Computed values

At the r2SCANh level, a Ge atom occupying an Al lattice site (site 4 of 4) in trigonal InAl2P3 [P3m1, no. 156] (1/16 substitution) (remark: doubtful) shows a calculated widest gap near the Fermi level of 0.422 eV, a net spin moment of the cell of 0.500 μB and a largest spin moment on one atom of 0.080 μB.

At the DFT (r2SCAN) level, monoclinic ordered Sn0.1Si0.9 [Cm, no. 8] (remark: doubtful: the k-points may have missed a band edge, or a crossing of bands) shows a calculated widest gap near the Fermi level of 0.405 eV and a calculated gap between filled and empty levels of 0.405 eV.

At the DD-RSH-CAM level, monoclinic ordered Sc0.5Al0.5N [P2/m, no. 10] shows a calculated widest gap near the Fermi level of 2.334 eV and a calculated gap between filled and empty levels of 2.334 eV.

At the hybrid DFT (HSE06) level, a P atom occupying a S lattice site in tetragonal ordered ZnS0.25Te0.75 [I-42m, no. 121] (1/4 substitution) shows a calculated widest gap near the Fermi level of 2.090 eV and a calculated gap between filled and empty levels of 0.000 eV.

According to DD-RSH-CAM, a Cu atom occupying a Mg lattice site in tetragonal Mg2AgAlS4 [I-42m, no. 121] (1/10 substitution) (remark: doubtful) has a calculated widest gap near the Fermi level of 4.183 eV.

At the DFT (r2SCAN) level, trigonal BaBe2ZnB2O6F2 [P-3, no. 147] shows a calculated widest gap near the Fermi level of 5.954 eV and a calculated gap between filled and empty levels of 5.954 eV.

At the DFT (PBEsol) level, a neutral vacancy on the Sc sublattice (site 2 of 3) in tetragonal Sc2InN3 [P4/mmm, no. 123] (supercell of 48 atoms) shows a calculated widest gap near the Fermi level of 0.478 eV and a calculated gap between filled and empty levels of 0.000 eV.

According to DFT (PBEsol), rhombohedral ZnAlAsSe [R3m, no. 160] has a calculated widest gap near the Fermi level of 1.323 eV and a calculated gap between filled and empty levels of 1.323 eV.

According to B3LYP, LaAuS2 [Pmma] has a calculated widest gap near the Fermi level of 1.224 eV and a calculated gap between filled and empty levels of 1.224 eV.

At the DD-r2SCANH level, a Bi atom occupying a Si lattice site in tetragonal Ag2ZnSiTe4 [I-4, no. 82] (1/5 substitution) shows a calculated widest gap near the Fermi level of 0.858 eV, a calculated gap between filled and empty levels of 0.655 eV, a net spin moment of the cell of 1 μB and a largest spin moment on one atom of 0.159 μB.

At the r2SCANh level, Te substituting for Se in Pb4S3Se [Pmmm] (1 in 4) shows a calculated widest gap near the Fermi level of 1.026 eV and a calculated gap between filled and empty levels of 1.026 eV.

At the HSE12s level, orthorhombic Sc5AlN6 [Pmmm, no. 47] shows a calculated widest gap near the Fermi level of 1.327 eV and a calculated gap between filled and empty levels of 1.327 eV.

At the hybrid DFT (HSE06) level, a neutral As-on-Cd antisite defect in tetragonal Cs2SrCdAs2 [P-4m2, no. 115] (supercell of 48 atoms) shows a calculated widest gap near the Fermi level of 0.585 eV, a calculated gap between filled and empty levels of 0.585 eV, a net spin moment of the cell of 1 μB and a largest spin moment on one atom of 0.254 μB.

At the DFT (r2SCAN) level, Li substituting for Mg in MgZrO3 [R-3] (1 in 8) shows a calculated widest gap near the Fermi level of 5.017 eV and a calculated gap between filled and empty levels of 0.000 eV.

At the DFT (r2SCAN) level, a neutral vacancy on the As sublattice (3-fold site) in monoclinic CsMgInAs2 [C2/m, no. 12] (supercell of 30 atoms) shows a calculated widest gap near the Fermi level of 0.543 eV and a calculated gap between filled and empty levels of 0.000 eV.

In experiments on undoped LuVO4 (I41/amd), the band gap is 3.79 eV (normal-incidence reflectance maximum). According to DD-r2SCANH, a Sc atom occupying a Lu lattice site in zircon-type lutetium orthovanadate (1/8 substitution) has a calculated widest gap near the Fermi level of 5.409 eV and a calculated gap between filled and empty levels of 5.409 eV.

According to hybrid DFT (HSE06), monoclinic ordered K0.5Na0.5TlBr2 [P2/m, no. 10] has a calculated widest gap near the Fermi level of 3.868 eV and a calculated gap between filled and empty levels of 3.868 eV.

At the HSE12s level, a S atom occupying a Cl lattice site in a sheet of lithium hafnium chloride (Li2HfCl6) (1/24 substitution) shows a calculated widest gap near the Fermi level of 2.467 eV, a calculated gap between filled and empty levels of 1.967 eV, a net spin moment of the cell of 1 μB and a largest spin moment on one atom of 0.671 μB.

Experiment gives undoped Zn2Mo3O8 (polar hexagonal A2Mo3O8 (kamiokite type), P63mc) a band gap of 1.75 eV (single crystal, optical transmittance). At the DFT-LDA level, a Mn atom occupying a Zn lattice site (6-fold site) in hexagonal Zn2Mo3O8 [P63mc, no. 186] (1/4 substitution) (remark: doubtful: this method may have relaxed the cell to another structure than the given one) shows a calculated widest gap near the Fermi level of 0.439 eV and a calculated gap between filled and empty levels of 0.439 eV.

At the hybrid DFT (HSE06) level, a Pb atom occupying a Sc lattice site (site 2 of 2) in rhombohedral Y2Sc2GaN5 [R3m, no. 160] (1/6 substitution) shows a calculated widest gap near the Fermi level of 0.837 eV, a calculated gap between filled and empty levels of 0.663 eV, a net spin moment of the cell of 1 μB and a largest spin moment on one atom of 0.208 μB.

At the DFT (PBEsol) level, a neutral interstitial H atom in monoclinic SnGe2STe2 [Pm, no. 6] (supercell of 24 atoms) shows a calculated widest gap near the Fermi level of 0.324 eV and a calculated gap between filled and empty levels of 0.000 eV.

At the DD-r2SCANH level, triclinic W2SnS4Se2 [P1, no. 1] shows a calculated widest gap near the Fermi level of 0.696 eV and a calculated gap between filled and empty levels of 0.696 eV.

As measured, undoped PbTe (rock salt, Fm-3m) has a band gap of 0.19 eV (4 K, earlier experiment). At the r2SCAN+rVV10 level, a Ca atom occupying a Pb lattice site in rock-salt lead telluride [Fm-3m, no. 225] (1/16 substitution) shows a calculated widest gap near the Fermi level of 1.041 eV and a calculated gap between filled and empty levels of 1.041 eV.

According to hybrid DFT (HSE06), As substituting for S (site 3 of 4) in a sheet of Sn3GeS4Se4 (1 in 12) has a calculated widest gap near the Fermi level of 1.036 eV and a calculated gap between filled and empty levels of 0.000 eV.

At the r2SCAN+D3(BJ)+SOC level, tetragonal ordered BeSn0.5Si0.5As2 [I-4, no. 82] shows a calculated widest gap near the Fermi level of 0.833 eV and a calculated gap between filled and empty levels of 0.833 eV.

Experiment gives undoped Cu2CdGeSe4 (stannite, I-42m) a band gap of 1.29 eV (300 K, indirect). At the r2SCAN0 level, Pb substituting for Ge in stannite Cu2CdGeSe4 [I-42m] (1 in 8) shows a calculated widest gap near the Fermi level of 1.432 eV and a calculated gap between filled and empty levels of 1.432 eV.

According to r2SCAN+D3(BJ)-ATM, a Br atom occupying an I lattice site (site 1 of 2) in a sheet of zirconium diiodide (ZrI2) (1/24 substitution) has a calculated widest gap near the Fermi level of 0.529 eV and a calculated gap between filled and empty levels of 0.529 eV.

According to GAM, monoclinic CdGa2Se2Te2 [C2, no. 5] has a calculated widest gap near the Fermi level of 1.197 eV and a calculated gap between filled and empty levels of 1.197 eV.

According to hybrid DFT (HSE06), a neutral vacancy on the O sublattice (next to 2 Fe and 1 Zr) in orthorhombic Fe2ZrO5 [Cmcm, no. 63] (supercell of 48 atoms) (remark: doubtful: a hybrid seldom loses a moment, so this one has probably kept a false state from its start) has a calculated widest gap near the Fermi level of 0.868 eV, a calculated gap between filled and empty levels of 0.487 eV, a net spin moment of the cell of 0.000 μB and a largest spin moment on one atom of 4.111 μB.

When undoped BaBi2O6 (P-31m) is measured, the optical gap is 2.6 eV (diffuse reflectance). At the DFT (r2SCAN) level, a Mo atom occupying a Bi lattice site in orthorhombic BaBi2O6 [Fddd, no. 70] (1/8 substitution) shows a calculated widest gap near the Fermi level of 1.414 eV and a calculated gap between filled and empty levels of 0.000 eV.

According to hybrid DFT (HSE06), SrCaGe [F-43m] has a calculated widest gap near the Fermi level of 0.925 eV and a calculated gap between filled and empty levels of 0.925 eV.

Measurements on AgCNS (C2/c) find a band gap of 3.4 eV (powder, nanostructure, diffuse reflectance). According to DSH, monoclinic AgCNS has a calculated widest gap near the Fermi level of 4.424 eV and a calculated gap between filled and empty levels of 4.424 eV.